crystal  space group  system  theory  remark  volume [Å³/atom]  lab value
LaYMo2N6  Pm  -1.2% uniaxial strain along [001]  MACE-MPA-0+D3(BJ) (machine-learned potential)  -  16  -
Ti₃C₂  P3̄m1, #164  -  r2SCAN  -  12  -
HfNi4Au  F-43m  -  MACE-MPA-0 (machine-learned potential)  -  13  -
Sc₃ZnO  Pm3̄m, #221  -  PBEsol  -  16  -
Mn₃Mo  Immm, #71  -  r2SCAN  doubtful  14  -
MoSi2-type Zr2Pd  I4/mmm  -  optB86b-vdW  -  20  volume 19.87 Å³/atom (diffraction)
Al₂NP  R3m, #160  -  SevenNet-l3i5 (machine-learned potential)  -  15  -
NbRuIrCo  Pmmm, #47  -0.8% isotropic strain within the (001) plane  rMS-RPBEl  -  14  -
Ag₂HgSnS₂Se₂  Fmm2, #42  -  optPBE-vdW  -  28  -
PtTe  R3̄m, #166  -  rVV10  -  24  volume 22.65 Å³/atom (diffraction)
TbAgTe₂  P4̄2₁m, #113  pressurized to 1 GPa  PBEsol  -  28  -
Mn2RhGe  P4/mmm  -  r2SCAN+rVV10  -  14  -